- Pb5S4Se (space group I4/mmm): GGA-PBEsol (remark: without LO-TO splitting) highest phonon wavenumber at q = 0 (without LO–TO splitting) 218 cm^-1
- LuAlWO6 (space group P312): GGA-PBEsol CBM effective mass 1.10 m_0
- Nb2VC3 (space group P-3m1): GGA-PBEsol wavenumber of the lowest-lying optical phonon at the Brillouin zone centre (negative if imaginary) 143.1 cm^-1
- CsKLi2ZrSe4 (space group P2), -1% uniaxial strain along [100]: DD-PBE0 calculated electronic band gap 4.1 eV
- Ag2HfBr2Cl4 (space group C2/m): PET-OMAD-S+D3(BJ) (machine-learned potential) ΔH_f -1.2 eV per atom
- Ga2NP (space group P3m1), on the lattice of Ga2NAs: SOGGA11 (remark: without LO-TO splitting) highest phonon wavenumber at q = 0 (without LO–TO splitting) 577 cm^-1
- Zr2P2O (space group C2/m), -3% biaxial strain in the (100) plane, other dimensions held: vdW-DF-cx (remark: doubtful: the result may owe much to the strain of another method's geometry) electronic DOS in a window of about ±0.2 eV centered on the Fermi energy 0.163 states/eV per atom
- HP-Bi2O3 (space group P31c), +1.6% biaxial strain in the (0001) plane, other dimensions held: r2SCAN+D4 calculated electronic band gap 2.1 eV; vs measured: unstrained Bi2O3 (α, monoclinic, P21/c): band gap 2.8 eV
- Ba2CoGa (space group R3m): r2SCAN+rVV10 average volume per atom 35 Å³/atom
- La4C4SO3 (space group Cm): r2SCAN+D3(BJ) (remark: doubtful) directionally averaged hole effective mass (harmonic mean) 1.626 m_0
- Ba2MgTe2Cl2 (space group I4/mmm): GGA-PBEsol (remark: doubtful: two programs disagree under PBEsol) Poisson's ratio (Voigt–Reuss–Hill average) 0.336, isotropic aggregate V_S 1.629 km s⁻¹, θ_D from elastic constants 166.4 K
- LiFeCl4 (space group I-4): r²SCAN (remark: without LO-TO splitting) highest phonon wavenumber at q = 0 (without LO–TO splitting) 371 cm^-1
- Y2Hf2RuIr3 (space group I4mm): GGA-PBEsol electronic DOS in a window of about ±0.4 eV centered on the Fermi energy 0.489 states/eV per atom, G_VRH 59.74 GPa, Hill Young's modulus E_H 160.3 GPa, max. Γ phonon freq. (computed cell) 209.0 cm^-1, mixing enthalpy with respect to P4/mmm YHfIr2 and P4/mmm YHfRu2 -19.25 meV per atom, Poisson's ratio (Voigt–Reuss–Hill average) 0.342
- HfZr4S3Se7 (space group P3m1): LDA (remark: doubtful: it includes the strain energy of another functional's geometry) ΔH_f -1.4 eV per atom
- trimanganese silicide (Mn3Si) (space group Pm-3n), on the lattice of Mo3Si: GGA-PBEsol net spin moment 1.8 μ_B/atom
- MgLaNi2P2 (space group P-3m1): HSEsol calculated electronic band gap 0.0 eV
- Li3Cu2 (space group Fmmm): r2SCAN+SOC electronic DOS in a window of about ±0.4 eV centered on the Fermi energy 0.336 states/eV per atom
- SbTaO4 (space group Pnc2): HSE calculated electronic band gap 3.9 eV; vs measured: SbTaO4 (Pna21): band gap 3.7 eV (powder, diffuse reflectance)
- CaIrRuGe2 (space group I-4m2), on the lattice of CaCoRuGe2: r²SCAN (remark: without LO-TO splitting) highest phonon wavenumber at q = 0 (without LO–TO splitting) 292 cm^-1
- InAl2BAs4 (space group Amm2), on the lattice of InAl2BP4: HISS+SOC calculated smallest valence-to-conduction band gap at the same k-point 0.943 eV
- Al3B2As5 (space group R3m): SevenNet-l3i5 (machine-learned potential) wavenumber of the lowest-lying optical phonon at the Brillouin zone centre (negative if imaginary) 46.09 cm^-1
- Zr2N (space group P4_2/mnm): HSE (remark: without LO-TO splitting) highest phonon wavenumber at q = 0 (without LO–TO splitting) 556 cm^-1
- AlNb2Mo2W (space group Cm): GGA-PBEsol calculated density 10.21 g/cm^3, mean nearest-neighbour distance 2.717 angstrom, a 8.776 angstrom, lattice parameter b 6.557 angstrom, lattice constant c 7.012 angstrom, lattice angle β of the conventional cell 108.4 °
- germanium disulphide (GeS2) (space group P2_1/c), on the lattice of SiS2: HSE06+D3(BJ) (remark: without LO-TO splitting) highest phonon wavenumber at q = 0 (without LO–TO splitting) 456 cm^-1